monoclinic InLa₈Mg₂ (space group No. 12), (110)-oriented surface, 10.4 Å thin film; GGA-PBEsol; surface formation energy: 0.9 J m-2
tetragonal Ir₄La₂AsP₃ (space group No. 115), Ga substitutional on As (Ga_As), 1 out of 4; HSE; DOS near EF (about ±0.4 eV): 0.328 states/eV per atom
SrY4Se5 (space group C2/m), (110) surface, 7.7 Å film; GGA-PBEsol; surface formation energy: 1.0 J m-2
rhombohedral CuGePSe (space group No. 160), neutral Se antisite on the Cu site (Se_Cu), 28-atom host supercell; HSEsol; DOS near EF (about ±0.4 eV): 0.233 states/eV per atom
Be6Hg2Mg3ZnTe12 (space group Cm); HSEsol (remark: doubtful); conduction-band effective mass: 0.34 mₑ
orthorhombic Pd₂Sr₂Ba (space group No. 36), (110)-oriented surface, 13.2 Å thin film; r2SCAN+D3(BJ)-ATM; DOS near EF (about ±0.2 eV): 0.485 states/eV per atom
rhombohedral Pd₂Te₃ (space group No. 166); HSE; DOS near EF (about ±0.4 eV): 0.469 states/eV per atom
L12 CrPt3 (space group Pm-3m), Au substituting for Pt, 1 in 24; PET-OMat-S (machine-learned potential); substitution energy E_sub: 0.6 eV
tetragonal Ir₄MnY₂Si₃ (space group No. 115), Sc substitutional on Y (Sc_Y), 1 out of 8; HSE (remark: not the ground state; doubtful: the cells may differ in a second way, such as a distortion that only some of them made, so their differences needn't come from the stated change); substitution energy E_sub: 0.2 eV
CsSnSbBr6 (space group P312); r2SCAN-L; calculated bandgap energy: 2.6 eV
tetragonal AgNiCa₂C (space group No. 123); TM; ΔEf: -0.1 eV atom⁻¹
tetragonal Sc₅CN₄ (space group No. 87), (001)-oriented surface, 4.5 Å thin film; rev-vdW-DF2 (remark: doubtful: it includes the strain energy of another functional's geometry); surface formation energy: 1.5 J m-2
Y2CBr2 (space group R-3m), sheet, 3 layers; optB88-vdW; IP: 6.1 eV
tetragonal BiMgBaF (space group No. 129); TM; calculated bandgap energy: 0.9 eV [experimental value: band gap 0.9 eV (LaOAgS-type (1111) tetragonal, powder, diffuse reflectance)]
tetragonal Sn₄Au₃AgLa₂ (space group No. 115); r²SCAN; cell length a: 4.644 Å; length of lattice vector c: 11.36 Å
TaNb5C3 (space group R3), Ti substituting for Ta, 1 in 4; r²SCAN; DOS near EF (about ±0.4 eV): 0.418 states/eV per atom
cubic AlRhY₄ (space group No. 216), Au substitutional on Rh (Au_Rh), 1 out of 4; r²SCAN; substitution energy E_sub: 0.2 eV
tetragonal VSbRh₆ (space group No. 123); r²SCAN; DOS near EF (about ±0.4 eV): 0.669 states/eV per atom; mixing energy relative to VRh₃ and SbRh₃ in the Pm3̄m structure: 5.024 meV per atom
tetragonal CoYSi (space group No. 129), (100)-oriented surface, 5.9 Å thin film; r2SCAN+rVV10; WF: 3.4 eV
triclinic ZnSnO₂ (space group No. 2), (001)-oriented surface, 13.3 Å thin film; GGA-PBEsol; surface formation energy: 0.3 J m-2
tetragonal K₃OBr (space group No. 127), (100)-oriented surface, 18.2 Å thin film; HSE; calculated minimum direct band gap: 1.513 eV
cubic Ga₂Mg₆N (space group No. 225), (111)-oriented surface, 19.8 Å thin film; r²SCAN; WF: 3.9 eV
monoclinic CuAgCo (space group No. 12); r2SCAN+rVV10; net spin moment: 0.6 μB per atom
tetragonal Ti₈N₄O (space group No. 115), P substitutional on N (P_N) (site 2 of 3), 1 out of 8; HSE12s; DOS near EF (about ±0.4 eV): 0.447 states/eV per atom